Calculated properties

Compound, Symmetry, Case, Method, Remark, Result, measured
KBaNiO₃, "Cmce, No. 64", -, PBE+U, -, ΔH_f -1.9 eV/atom, -
stishovite (SiO2), P42/mnm, +4.5% shear strain between [001] and [110], DFT (LDA), -, average electron effective mass 0.46 m_e, "SiO2 (amorphous): electron mass = 0.5 m_e (film, tunnelling effective mass, thermally grown thin oxide, Fowler-Nordheim tunnelling)"
Mg₅ZnO₆, "C2/m, No. 12", strained +3% in shear between [001] and [010], DFT-PBE, -, average electron effective mass 0.33 m_e, -
TiN (titanium nitride), -, -, rev-vdW-DF2, without LO-TO splitting, highest phonon wavenumber at q = 0 (without LO–TO splitting) 525 cm^-1, -
LuYAl2O6, Fm-3m, at 8 GPa, DFT-PBEsol, -, a-axis lattice constant 7.239 Å; density 7.245 g/cc; average nearest-neighbour interatomic distance 1.960 Å; distance from lutetium to the closest atom in its first coordination shell 2.560 Å; maximum distance from Lu to its first-shell neighbors 2.560 Å; volume strain ε_V -3.373 %, -
MgGeO₃ (magnesium metagermanate), "R32, No. 155", (112̄0) plane strained biaxially by +1.6%, PBEsol+D3(BJ), -, average electron effective mass 0.30 m_e, -
SnWSe₄, "P3m1, No. 156", at 4 GPa, rev-vdW-DF2, -, mean density of states in a window of roughly ±0.2 eV centred on E_F 0.268 states/eV per atom, -
Ba₂LaSbO₆, "C2/m, No. 12", at 6 GPa, DFT-PBEsol, -, maximum distance from La to its first-shell neighbors 2.312 Å; volume strain ε_V -4.185 %, -
Nb₅N₆, "P6₃/mcm, No. 193", (0001) plane strained biaxially by +3%, MACE-MPA-0 (machine-learned potential), -, cell volume per atom 12 Å³ per atom, unstrained Nb5N6 (P63/mcm): volume = 11.02 Å³/atom (diffraction)
NaCrSe₂, "C2/m, No. 12", at 1 GPa, mBJ, not the ground state, net magnetization 0.0 μB/atom, "NaCrSe2 (R-3m) at ambient pressure: saturation moment per atom = 0.75 μB (single crystal, in a saturating field, 2 K, SQUID magnetometry)"
WHfS₃Te, "P3m1, No. 156", -, MS2, doubtful: it includes the strain energy of another functional's geometry, ΔH_f -0.7 eV/atom, -
Ta6Fe8Ni8Ge7, Fm-3m, -, DFT-PBE, -, net magnetization 0.0 μB/atom, -
Hf₂ZrTiO₈, "C222, No. 21", -, DFT-PBEsol, -, a-axis lattice constant 5.562 Å; cell length b 10.33 Å; c-axis lattice parameter 5.571 Å; density 6.476 g/cc; average nearest-neighbour interatomic distance 2.004 Å; distance from zirconium to the closest atom in its first coordination shell 2.081 Å, -
BaTiO₃ (barium titanate), "Amm2, No. 38", -, DFT-PBE, without LO-TO splitting, highest phonon wavenumber at q = 0 (without LO–TO splitting) 551 cm^-1, highest zone-centre phonon = 532 cm⁻¹ (Raman scattering)
CdS (cadmium sulfide), "P6₃mc, No. 186", -, DFT-PBEsol, -, calculated minimum direct band gap 1.020 eV, "CdS (sphalerite, F-43m): band gap = 2.42 eV (298 K)"
fluorite-type cobalt disilicide, -, -1% uniaxial strain parallel to [111], GFN1-xTB (tight binding), -, cell volume per atom 14 Å³ per atom, unstrained CoSi2 (Fm-3m): volume = 12.87 Å³/atom (diffraction)